| Formula | Space group | System | expt. | Method | Remark | Result |
|---|---|---|---|---|---|---|
| Mo1 Te2 | P63/mmc, hexagonal | - | Mo1 Te2 (P21/m): formation enthalpy -84 kJ/mol (powder, 298.15 K, quoted from O'Hare and Hope) | HSE06+D3 | - | formation energy -0.3 eV per atom |
| Co1 Pt3 | Cmmm, orthorhombic | double counting: fixed, bands: pbesol, kelvin: 600 | - | PBEsol+DMFT at 600 K with a fixed double counting, paramagnetic, with an assumed rate for phonons | with mostly assumed scattering | paramagnet's resistivity at 600 K by DMFT 26 μΩ cm; paramagnet's Seebeck coefficient at 600 K by DMFT -4 μV/K |
| H6 Nb2 Sn1 Zr1 | I4/mmm, tetragonal | - | - | r2SCAN with the coupling to phonons | - | Sommerfeld coefficient γ in r2SCAN 10.61 mJ/(mol K²) |
| Al3 Cu1 Sr1 | I4mm, tetragonal | - | - | isotropic Eliashberg theory in r2SCAN | - | superconducting temperature by isotropic Eliashberg theory in r2SCAN 0.0 K |
| Ga3 Ir2 | P-3m1, trigonal | - | - | r2SCAN | - | shear modulus 57 GPa; Young's modulus 155 GPa |
| WONI | Pnma | - | - | r2SCAN+rVV10 | - | formation energy -0.9 eV per atom |
| Fe1 O3 Y1 | R3c, rhombohedral | - | Fe1 O3 Y1 (Pnma): size of the birefringence 0.034 (single crystal, n_a - n_b, light along c, wavelengths 1100-1800 nm; later compensator data somewhat smaller, polarization rotation spectrum) | HSE06, on the structure from r2SCAN+U, of the electrons alone, at long wavelengths | - | birefringence 0.071; refractive index 2.204 |
| B2 Hf1 Mg1 O6 | R-3, rhombohedral | temperature: 300 | - | r2SCAN | - | lattice thermal conductivity in its best direction at 300 K by the Boltzmann equation in r2SCAN 10.34 W/(m K); mean lattice thermal conductivity with one isotope of each element at 300 K by the Boltzmann equation in r2SCAN 9.74 W/(m K); share of the heat-carrying phonons' scattering that is by four-phonon collisions at 300 K by the Boltzmann equation in r2SCAN 3.9 %; free path beyond which half of the heat is carried at 300 K by the Boltzmann equation in r2SCAN 41.2 nm; lattice thermal conductivity along a at 300 K by the Boltzmann equation in r2SCAN 10.34 W/(m K); lattice thermal conductivity along b at 300 K by the Boltzmann equation in r2SCAN 10.34 W/(m K) |
| Ba1 Te3 Y2 | P-3m1, trigonal | - | - | r2SCAN+rVV10 | - | magnetic moment 0.0 μB per atom |
| Al6 Ga9 Ge31 Sr6 Tl2 | R3, rhombohedral | - | - | r2SCAN | - | magnetic moment 0.0 μB per atom |
| Br1 I1 Na4 Sb2 Sn2(11-20) | R3m, rhombohedral | - | - | r2SCAN+rVV10 | - | surface energy 0.5 J/m² |
| Li2 Mg1 Nb4 O8 | P2/m, monoclinic | - | - | r2SCAN for the defects, against the other code's G0W0 band edges | - | p-type doping limit above G0W0's valence-band top 0.35 eV; n-type doping limit below G0W0's conduction-band bottom 1.23 eV |
| MgGa2GeN4 | Cmc21 | - | - | r2SCAN | - | electronic permittivity by r2SCAN 5.09 |
| NiAs-type NiTe | P63/mmc, hexagonal | - | volume 18.15 Å³/atom (diffraction) | r2SCAN+rVV10 | - | volume 18 Å³ per atom |
| OsPS | P21/c | - | - | r2SCAN+rVV10 | - | magnetic moment 0.0 μB per atom |
| B6 Cu1 Se2 | C2/c, monoclinic | - | - | r2SCAN | - | density 4.22 g/cm³; energy above competing phases 10 meV/atom; cohesive energy 5.33 eV/atom |